First-principles data

As3 Cu4 Li4 P1 (Amm2, #38)
functional: PBEsol
DOS near E_F (about ±0.4 eV): 0.328 states/eV per atom

Fe-Co-Ni compound Fe6Co5Ni (Pmmm, #47), +1.6% axial strain in the [010] direction
functional: vdW-DF-cx
DOS near E_F (about ±0.4 eV): 0.893 states/eV per atom
spin polarisation near the Fermi level: -64.26 %
maximum spin magnetic moment on a single atom: 2.800 μ_B

Al3 La1 O12 Sr3 Ta1 (Amm2, #38)
functional: PW91
DOS near E_F (about ±0.4 eV): 0.253 states/eV per atom

ordered MnGa0.5Al0.5 (Pmmm, #47), opposite spins on successive (100) layers
functional: PBE
DOS near E_F (about ±0.4 eV): 0.936 states/eV per atom
maximum spin magnetic moment on a single atom: 2.431 μ_B
energy difference ΔE with respect to the ferromagnetically initialised state: 200.3 meV per Mn atom

Mo3VS8 (Pmm2)
functional: PBEsol
DOS near E_F (about ±0.4 eV): 0.240 states/eV per atom

hafnium chromium antimonide (HfCrSb2) (P-3m1, #164), -1% (0001) biaxial strain
functional: rSCAN
DOS near E_F (about ±0.4 eV): 0.467 states/eV per atom
maximum spin magnetic moment on a single atom: 3.288 μ_B

niobium tungsten molybdenum oxide (Nb2WMoO8) (Cmm2, #35)
functional: vdW-DF-cx
DOS near E_F (about ±0.4 eV): 0.400 states/eV per atom

thiospinel CuTi2S4 (Fd-3m, #227), +1% (001) biaxial strain
functional: GFN1-xTB (tight binding)
DOS near E_F (about ±0.4 eV): 1.021 states/eV per atom
strain energy: 1.248 meV atom⁻¹
average in-plane stress (tensile positive): 1.030 GPa

PtCo2NiSi8 (R3m)
functional: LAK
DOS near E_F (about ±0.4 eV): 0.200 states/eV per atom

CoPtAl2 (P2/m), +2.25% shear strain between [100] and [010]
functional: PBEsol
DOS near E_F (about ±0.4 eV): 0.429 states/eV per atom
strain energy: 2.369 meV atom⁻¹
shearing stress: 2.608 GPa

cadmium tin copper oxide (CdSn3Cu2O6) (P4mm, #99)
functional: LDA
DOS near E_F (about ±0.4 eV): 0.259 states/eV per atom

B2 In1 N3 (R32, #155)
functional: LDA
DOS near E_F (about ±0.4 eV): 0.279 states/eV per atom

beta-Fe2PO5 (I41/amd), +1% uniaxial strain along [110], other dimensions held
functional: r2SCAN
DOS near E_F (about ±0.4 eV): 0.140 states/eV per atom
maximum spin magnetic moment on a single atom: 3.904 μ_B
strain energy: 0.847 meV atom⁻¹
longitudinal stress in uniaxial tension (+) or compression (−): 2.918 GPa
measured: unstrained Fe2PO5 (Pnma): ordered moment 4.22 μB (for Fe, the larger of two iron sites, at 12.1 K)

titanium tantalum silicide (TiTaSi4) (P21/m, #11), P21/m atomic arrangement with 33% mixed pairs
functional: vdW-DF-C09
DOS near E_F (about ±0.4 eV): 0.392 states/eV per atom

rock-salt TiN (Fm-3m, #225)
functional: rVV10
DOS near E_F (about ±0.4 eV): 0.442 states/eV per atom
Hill-averaged shear modulus G_H: 179.9 GPa
Hill-averaged Young's modulus: 441.4 GPa
elastic tensor component C11: 499.4 GPa
elastic tensor component C12: 189.9 GPa
elastic tensor component C13: 120.8 GPa
measured: shear modulus 173 GPa (Brillouin scattering), Young's modulus 350 GPa, C11 631 GPa (cubic), C12 165 GPa (cubic)

Al3 N2 P1 (P3m1, #156)
functional: LDA
DOS near E_F (about ±0.4 eV): 0.108 states/eV per atom